DFT results

According to SevenNet-l3i5 (machine-learned potential), InCuAu2 in P3m1, no. 156 has an atomic volume of 18.1 A^3/atom.
According to MACE-MPA-0 (machine-learned potential), Al2PSb in R3m, no. 160 (+0.5% biaxial strain in the (0001) plane) has an atomic volume of 24.9 A^3/atom.
At the MACE-MPA-0 (machine-learned potential) level, antifluorite Rb2S (-2% biaxial strain in the (001) plane) shows an atomic volume of 38.8 A^3/atom. When unstrained Rb2S (Fm-3m) is measured, the volume is 37.31 Å³/atom (diffraction).
At the PET-OMat-S (machine-learned potential) level, Al3NiRhCo in P4mm, no. 99 shows an atomic volume of 12.4 A^3/atom.
At the GGA-PBEsol level, Os2ThSi2 in I4/mmm, no. 139 (+1.5% uniaxial strain along [001]) shows an atomic volume of 17.2 A^3/atom.
According to r²SCAN, ZrHfO4 in R-3m, no. 166 (at 6 GPa) has an atomic volume of 10.6 A^3/atom.
At the GFN1-xTB (tight binding) level, SnSi5 in P2_1/m, no. 11 (+1% biaxial strain in the (001) plane) shows an atomic volume of 23.6 A^3/atom.
At the PET-OMAD-S (machine-learned potential) level, Zr3Hf2Se10 in I4/mmm, no. 139 shows an atomic volume of 22.7 A^3/atom.
At the MACE-MPA-0 (machine-learned potential) level, Ru4PbSi3 in R3 shows an atomic volume of 15.0 A^3/atom.
At the DFT-LDA level, GeBr4 in P-43m, no. 215 (+1.5% biaxial strain in the (001) plane) shows an atomic volume of 32.2 A^3/atom. In the lab, unstrained GeBr4 (P21/c) shows a volume of 34.68 Å³/atom (93 K, diffraction).
At the r²SCAN level, galena (PbS) shows an atomic volume of 26.7 A^3/atom. Measurements on it find a volume of 25.86 Å³/atom (120 K, diffraction).
At the PET-MAD-S 1.6+D3(BJ) (machine-learned potential) level, high quartz (SiO2) shows an atomic volume of 13.6 A^3/atom. Experimentally, it has a volume of 13.23 Å³/atom (diffraction).